Calculated properties

Nb3Sb [Pm-3n, no. 223]
functional: DFT (r2SCAN)
density: 9.03 g/cm³
energy above competing phases: -140 meV/atom
cohesive energy: 5.82 eV/atom
states at Fermi level: 0.33 per eV per atom
experimental value: density 9.126 g/cm³ (β-W)

Sc5Zr3N8 [R-3m, no. 166], (01-12) surface plane
functional: DFT (r2SCAN)
remark: on the Sc3ZrN4 side of (01−12), nearest to N and Zr
barrier to splitting adsorbed NH3 in r2SCAN: 0.59 eV
energy of NH3's fragments side by side in r2SCAN: -0.43 eV
transition-state energy for splitting NH3 in r2SCAN: -0.102 eV

Cu2SiTe3 [Cc, no. 9], neutral Cu vacancy defect
functional: DFT (r2SCAN)
change of the net moment by a vacancy: 0.00 μB

HfSe2 (hafnium diselenide) [P-3m1, no. 164], F dopant on a Se site
functional: a hydrogen-like model (on r2SCAN+rVV10's band mass)
remark: a hydrogen-like estimate
defect's donor level by HSE06, below the conduction-band bottom: 0.01 eV
defect's deepest level by HSE06, from the nearer band edge: 0.01 eV

PdAsS [P213]
functional: r2SCAN+rVV10
elongation of the equilibrium shape: 1
flatness of the equilibrium shape: 1
mean surface energy of the equilibrium shape: 0.708 J/m²
formation energy of a 5 nm particle: -0.311 eV per atom

rock-salt SrO [Fm-3m]
functional: DFT (r2SCAN)
formation energy: -2.98 eV per atom
experimental value: formation enthalpy -3.068 eV/atom (NaCl type, 298 K)

ThHf4N6 [Cmcm, no. 63], neutral N vacancy defect
functional: DFT (r2SCAN)
change of the net moment by a vacancy: 0.00 μB

V4CrRu [P3m1]
functional: DFT (r2SCAN)
density: 7.69 g/cm³
energy above competing phases: 40 meV/atom
cohesive energy: 4.95 eV/atom
states at Fermi level: 0.58 per eV per atom

B2 YIn [Pm-3m]
functional: r2SCAN+rVV10
volume: 26.1 Å³ per atom
experimental value: volume 27.65 Å³/atom (diffraction)

Ca2Nd2FeNb3O14 [P2/c]
functional: DFT (r2SCAN)
volume: 12.9 Å³ per atom

AgCuZnGeSe4 [I-4, no. 82]
functional: hybrid DFT (HSE06)
theoretical least direct gap: 1.09 eV
theoretical band gap with spin-orbit coupling: 1.01 eV

Ti2V4O9 [P-3c1, no. 165]
functional: r2SCAN+U
largest atomic moment: 1.85 μB
magnetisation: 0.00 T
lead of parallel spins over the best other order: -83 meV per magnetic atom